According to MACE-MPA-0 (machine-learned potential), NiMo7 [P4/mmm] has a Voigt–Reuss–Hill shear modulus of 76.77 GPa, an E_VRH of 209.9 GPa, a single-crystal elastic constant C11 of 379.3 GPa, a single-crystal elastic constant C12 of 204.3 GPa, a single-crystal elastic constant C13 of 212.7 GPa and a single-crystal elastic constant C33 of 354.1 GPa.
At the r²SCAN level, Cs2UO2Cl4 [C2/m] (+4.5% biaxial strain in the (010) plane) (remark: doubtful: two programs disagree under PBEsol) shows a shortest bond length from Cs to its first coordination sphere of 3.518 angstrom.
At the PBEsol+SOC level, Pd3NiAu2 [P4/mmm] shows a magnetization M of 0.2 μ_B/atom.
According to GGA-PBEsol, CoNiSe3 [R-3] has a D(E) averaged from about 0.2 eV below to about 0.2 eV above E_F of 0.780 states/eV per atom.
At the r²SCAN level, ordered Cd0.2Hg0.8Se [I-4] shows a Voigt–Reuss–Hill shear modulus of 13.85 GPa, an E_VRH of 38.06 GPa, a single-crystal elastic constant C11 of 65.17 GPa, a single-crystal elastic constant C12 of 40.51 GPa, a single-crystal elastic constant C13 of 45.43 GPa and a single-crystal elastic constant C33 of 60.03 GPa.
At the B1WC level, BiSbS4 [P1] (P1 order with 50% unlike pairs) shows a calculated E_gap of 1.7 eV.
According to GGA-PBEsol, Ta2O5 [C2/m] (+0.8% uniaxial strain along [001]) has an average volume per atom of 18 Å³ per atom. As measured, unstrained Ta2O5 (Pmmm) has a volume of 12.73 Å³/atom (diffraction).
At the GGA-PBEsol level, Ge4SPoTe2 [Fmm2] shows an enthalpy of formation of -0.1 eV/atom.